Computed values

tetragonal Ca2Bi [I4/mmm, no. 139] by PET-MAD-S 1.6 (machine-learned potential) => volume 32.9 Å^3/atom [experimental value: volume = 30.71 Å³/atom (diffraction)]
Ga3P2As [P3m1] by PBEsol => density ρ 4.580 g/cm3, mean distance to the closest neighbouring atom 2.367 angstrom, unit-cell parameter a 3.896 angstrom, lattice parameter c 9.544 angstrom, average Ga-site bond length (4 nearest neighbors) 2.386 angstrom
tetragonal CsPbI3 (cesium lead triiodide) [I4/mcm, no. 140], uniaxial [100] strain of +3.6% by PBE+D3 => effective mass of electrons 0.18 mₑ
trigonal ordered Sc0.5In0.5N [P3m1, no. 156] by PBE => volume 15.3 Å^3/atom
monoclinic TaNbAsP [Pc, no. 7], biaxially strained by -0.8% in the (010) plane by PBE => maximum first-shell Ta–neighbour separation r_max 2.614 angstrom, perpendicular strain ε⊥ along the (010) normal 0.333 %
monoclinic Hg2ZnSSe2 [Cm, no. 8] by Stillinger-Weber (force field) => volume 25.2 Å^3/atom
WMoS4 [P-3m1] by PBE+D3(BJ) => lowest optical phonon frequency at Γ (imaginary shown as negative) 22.07 cm⁻¹, average high-frequency dielectric constant 12.20, directionally averaged long-wavelength refractive index 3.493
ZrWGa6 [C2/m], -2% biaxial strain in the (010) plane by vdW-DF-cx => N(E) within ~0.2 eV of EF 0.410 states/eV per atom
tetragonal Y2CoGa8 [P4/mmm, no. 123], biaxially strained by +2.4% in the (110) plane by MACE-MPA-0 (machine-learned potential) => volume 18.9 Å^3/atom
hexagonal TaWSe4 [P-6m2, no. 187] by r2SCAN (remark: doubtful: it includes the strain energy of another functional's geometry) => formation energy from the elements -0.73 eV per atom
cubic Fe3PdN [Pm-3m, no. 221] by r2SCAN => N(E) within ~0.2 eV of EF 0.644 states/eV per atom, spin polarization around the Fermi energy -79.88 %, maximum local spin moment 2.888 Bohr magnetons
orthorhombic Ti2TaRh6Pt3 [Pmm2, no. 25] by PET-OMat-S (machine-learned potential) => lowest optical phonon frequency at Γ (imaginary shown as negative) 81.64 cm⁻¹
NbSSe, 2D sheet, in-plane εxx = εyy = -3% by GFN1-xTB (tight binding) => N(E) within ~0.2 eV of EF 1.504 states/eV per atom, elastic strain energy 12.15 meV per atom, mean normal membrane stress (tension positive) -2.188 N/m
monoclinic Ba4Zn2AsPBi2 [Cm, no. 8], biaxially strained by -1.5% in the (001) plane by PBE => volume 33.6 Å^3/atom
tetragonal W3MoGeSi7 [I4mm, no. 107] by PBEsol => formation energy from the elements -0.43 eV per atom
double perovskite Cs2AgInF6 [Fm-3m], +3% uniaxial strain along [001] by GLLB-SC => effective mass of electrons 0.50 mₑ
Ni [Fm-3m], +2.25% shear strain between [110] and [001] by LDA => magnetic moment 0.58 μB per atom [experimental value: unstrained Ni (fcc, Fm-3m): saturation moment per atom = 0.606 μB (0 K)]
SnSi6Ge7 [C2] by PBEsol => calculated band-gap energy 0.47 eV
tetragonal ordered GaP0.5Sb0.5 [P4/mmm, no. 123], using the In2PSb cell parameters by PBEsol => N(E) within ~0.2 eV of EF 0.670 states/eV per atom
Ge2SbAlS5, 2D sheet, in-plane εxx = εyy = +0.8% by RPBE => calculated minimum direct band gap 0.793 eV
monoclinic Ti5CN4 [C2/m, no. 12] by r2SCAN => formation energy from the elements -1.82 eV per atom
MnFePtNi5 [Imma] by PBEsol => volume 11.4 Å^3/atom
Li2NiF4 [Imma] by r2SCAN => maximum local spin moment 1.750 Bohr magnetons
Ta2GeSi3 [Amm2] by MACE-MPA-0 (machine-learned potential) => formation energy from the elements -0.34 eV per atom
monoclinic Li2P3 [C2/m, no. 12] by PBE+D3(BJ) => unit-cell parameter a 5.837 angstrom, b lattice parameter 15.16 angstrom, lattice parameter c 4.403 angstrom, density ρ 1.982 g/cm3, mean distance to the closest neighbouring atom 2.262 angstrom, ∠(a, c) of the conventional cell 113.3 °
Sn3CdSe4 [C2/m] by rev-vdW-DF2 => density ρ 6.124 g/cm3, mean distance to the closest neighbouring atom 2.747 angstrom, unit-cell parameter a 5.967 angstrom, b lattice parameter 5.915 angstrom, lattice parameter c 24.23 angstrom, ∠(a, c) of the conventional cell 95.79 °
orthorhombic ordered Ge0.9Si0.1 [Imm2, no. 44] by PBEsol => unit-cell parameter a 4.005 angstrom, b lattice parameter 20.01 angstrom, lattice parameter c 5.653 angstrom, density ρ 4.998 g/cm3, mean distance to the closest neighbouring atom 2.439 angstrom
monoclinic Ti3MoSi8 [P2/m, no. 10] by PBE => average Ti-site bond length (10 nearest neighbors) 2.676 angstrom
monoclinic Sn4S2SeTe [Pm, no. 6] by LDA => volume 26.1 Å^3/atom
tetragonal LuPtBi [P42/mmc, no. 131] by LDA (VWN) => N(E) within ~0.2 eV of EF 0.463 states/eV per atom
MoPt [P-6m2], on the lattice of MoRu by PBEsol => mean distance to the closest neighbouring atom 2.709 angstrom, average Pt-site bond length (12 nearest neighbors) 2.723 angstrom
rhombohedral BaSrTi2O6 (BST50) [R3m, no. 160], biaxially strained by -2% in the (0001) plane by PBEsol => effective mass of electrons 0.62 mₑ